Calculations on a free-standing 2D crystal of iron phosphorus trisulfide (FePS3) (space group C2/m, #12) (2-layer slab) with rev-vdW-DF2 yield a net spin moment of 0.72 μB per atom.
Calculations on the (10-10) facet of NbMnC2 (space group P63/mmc, #194) (9.8 Å thick film) with DFT (PBEsol) (remark: doubtful) yield an electronic DOS in a window of about ±0.2 eV centered on the Fermi energy of 0.623 states/eV per atom.
Calculations on the (100) facet of barium tritelluride (BaTe3) (space group P-421m, #113) (15.8 Å thick film) with PET-MAD-S 1.6 (machine-learned potential) yield a γ_surf of 0.26 J/m².
Calculations on a neutral V_Ti center in Nb2TiCN2 (space group P-3m1, #164) (relative to the pure elements, supercell of 24 atoms) with DFT (PBE) yield an E_f of 2.75 eV.
Calculations on a free-standing 2D crystal of W3S5Te with DFT (PBE) (remark: doubtful) yield a VBM depth below vacuum of 4.94 eV.
Calculations on a (11-20) film of BaSrO2 (about 8 Å thick ({110} on the underlying cubic axes), with Ca for the outermost Ba) with HSE06@PBE yield a computed band gap of 3.27 eV.
Calculations on a sheet of 1T-TaS2 (space group P-3m1) (4 layers) with PBE+D3(BJ) yield an energy of cleavage of 0.61 J/m².
Calculations on the (010) facet of MoW2GeSi5 (space group Fmm2, #42) (6.8 Å thick film) with DFT-LDA yield a γ_surf of 2.66 J/m².
Calculations on a neutral C_i center in 3C-silicon carbide (54-atom host supercell) with DFT-LDA (remark: doubtful: the moment doesn't fit the electron count, so bands are partly filled on this k-mesh) yield a net spin magnetization integrated over the cell of 0.953 Bohr magnetons and a maximum local spin moment of 0.099 Bohr magnetons.
As measured, Cd5SeTe4 (alloy, F-43m) has a band gap of 1.43 eV (photoluminescence). Calculations on Cd5SeTe4 (space group R3m) with PBEsol0 yield a computed largest energy gap near the Fermi level of 1.696 eV and a computed electronic gap between occupied and empty levels of 1.696 eV.
Calculations on the (110) facet of Heusler AlCu2Zr (4.4 Å thick film) with DFT-LDA (remark: doubtful: it includes the strain energy of another functional's geometry) yield a γ_surf of 2.23 J/m².
With DFT-LDA, we obtain for the (10-10) facet of RuScGe (space group P-62m, #189) (11.9 Å thick film) an electronic DOS in a window of about ±0.2 eV centered on the Fermi energy of 0.590 states/eV per atom.
With PBE+D3(BJ), we obtain for a S_Cl center in H6AlO4Cl (space group C2/c, #15) (1 out of 4) a net spin magnetization integrated over the cell of 1 Bohr magnetons and a maximum local spin moment of 0.848 Bohr magnetons.
Calculations on the (11-20) facet of GaZnPS (space group R3m, #160) (7.6 Å thick film) with DFT (PBEsol) yield an average nearest-neighbor distance of 2.298 Å, a distance between the top and bottom atomic planes of the slab of 6.292 Å and a shortest nearest-neighbor distance of 2.270 Å.
With SevenNet-0 (machine-learned potential), we obtain for a neutral V_O center (3-fold site) in M'-yttrium tantalate (space group P2/c, #13) (relative to the pure elements, supercell of 24 atoms) an E_f of 6.94 eV.
In experiments on InSe (R3m), the work function is 4.5 eV ((001) face, XPS secondary-electron cutoff). With HSEsol, we obtain for the (010) facet of indium monoselenide (InSe) (space group Pnnm, #58) (22.2 Å thick film) (remark: doubtful: the k-mesh, or the interpolation on it, may be too coarse) a vacuum work function of 4.77 eV.
With r2SCAN meta-GGA, we obtain for a C_N center (site 2 of 6) in AlScN2 (space group P3m1, #156) (1 out of 18) a substitution energy E_sub of 5.09 eV.
Calculations on Zr3HfN4 (space group P-1, #2) with r2SCAN meta-GGA yield an electronic DOS in a window of about ±0.4 eV centered on the Fermi energy of 0.310 states/eV per atom.
With DFT (PBE), we obtain for BiCo4Zr4Sb3 (space group P-43m, #215) (remark: doubtful: it includes the strain energy of another functional's geometry) a ZrCoBi–ZrCoSb mixing energy (F-43m endmembers as reference) of 2.898 meV per atom.
Calculations on SnCdTe2 (space group R-3m, #166) with DFT-LDA yield an electronic DOS in a window of about ±0.2 eV centered on the Fermi energy of 0.281 states/eV per atom and an average Fermi velocity of 5.994 10⁵ m/s.
When Si (Fd-3m) is measured, the vacancy formation energy is 3.6 eV (error 0.5 eV). Calculations on a neutral V_Si center in beta-tin silicon (relative to the pure elements, supercell of 32 atoms) with GFN1-xTB (tight binding) yield an E_f of 0.33 eV.
Calculations on Hf3CN2 (space group P-3m1, #164) with DFT (PBEsol) yield an elastic stiffness c33 of 491.6 GPa, an elastic stiffness c44 of 218.0 GPa and a Poisson's ratio (Voigt–Reuss–Hill average) of 0.218.
With DFT (PBE), we obtain for the (11-20) facet of MoTaCN (space group P3m1, #156) (7.3 Å thick film) a γ_surf of 2.61 J/m².
With DFT-LDA, we obtain for the (0001) facet of omega-phase zirconium (14.5 Å thick film) an electronic DOS in a window of about ±0.2 eV centered on the Fermi energy of 1.127 states/eV per atom.